First-principles data

Compound & Symmetry & Method & Result & experiment \\
\hline
rhombohedral FeBi$_2$LaO$_6$ & #146 & B3LYP & calculated widest gap near the Fermi level 3.401 eV; calculated gap between filled and empty levels 3.401 eV; largest spin moment on one atom 3.934 μB & - \\
cubic Laves phase LaAl2 & Fd-3m & PBE & density 4.742 g/cm³; mean distance to the nearest neighbour 3.045 Å; lattice constant a 8.145 Å; mean distance from Al to its 6 nearest neighbours 2.880 Å & density 4.74 g/cm³ (X-ray density), a = 8.153 Å \\